Crystal & Space group & observed & Theory & Volume [Å³/atom] \\
\hline
tetragonal IrLaRuSi$_2$ & I$\bar{4}$m2 & - & DFT (r2SCAN) & 17.8 \\
CaTiGe & P4/nmm & - & DFT (r2SCAN) & 22.3 \\
trigonal BaSn$_2$Te$_2$ & P$\bar{3}$m1 & - & r2SCAN+rVV10 & 42.4 \\
trigonal Cu$_3$Ga$_2$Pd & P$\bar{3}$m1 & - & DFT (r2SCAN) & 13.0 \\
InGe3Te4 & R-3m & - & DFT (r2SCAN) & 27.4 \\
triclinic LaMoO$_5$ & P$\bar{1}$ & - & DFT (r2SCAN) & 13.1 \\
trigonal AuHf$_4$Te$_8$ & P$\bar{3}$m1 & - & DFT (r2SCAN) & 29.9 \\
rhombohedral BiC$_8$Hf$_4$Sc$_6$ & R$\bar{3}$m & - & DFT (r2SCAN) & 14.9 \\
KGaPo2 & I4/mcm & - & hybrid DFT (HSE06) & 35.2 \\
tetragonal OSeZn$_2$ & I$\bar{4}$2d & - & DFT (r2SCAN) & 16.4 \\
cubic KB$_6$ (potassium hexaboride) & Pm$\bar{3}$m & - & DFT (r2SCAN) & 10.7 \\
Re2RuN & P-6m2 & - & DFT (r2SCAN) & 11.9 \\
tetragonal Ba(PF$_6$)$_2$ (barium hexafluorophosphate) & P$\bar{4}$m2 & - & HSE06+D3 & 15.3 \\
triclinic Ge$_{15}$Hf$_8$O$_{48}$Ru & P1 & - & DFT (r2SCAN) & 14.0 \\
orthorhombic BaO$_4$Ti & Pna2$_1$ & - & DFT (r2SCAN) & 16.1 \\
tetragonal As$_2$CuGaK$_2$ & P4$_2$/m & - & r2SCAN+rVV10 & 26.8 \\
orthorhombic Ag$_3$NaO$_4$ & Pmmm & - & DFT (r2SCAN) & 13.3 \\
tetragonal AgBa$_2$O$_5$Ta & P4/mmm & - & DFT (r2SCAN) & 16.1 \\
orthorhombic CGaHf$_3$ & Cmcm & - & DFT (r2SCAN) & 16.9 \\
orthorhombic AlAs$_2$Cs$_2$Li & Ibam & - & optB86b-vdW & 28.5 \\
Sc3C2 & Fddd & - & DFT (PBEsol) & 15.5 \\
rhombohedral ordered CoSb$_{2.25}$As$_{0.75}$ & R$\bar{3}$ & - & r2SCAN+rVV10 & 21.4 \\
Cs2PdS & Cmcm & - & DFT (r2SCAN) & 31.3 \\
tetragonal PdSe (palladium(II) selenide) & P4$_2$/m & PdSe (P42/mbc): volume = 19.50 Å³/atom (153 K, diffraction) & r2SCAN+rVV10 & 19.8 \\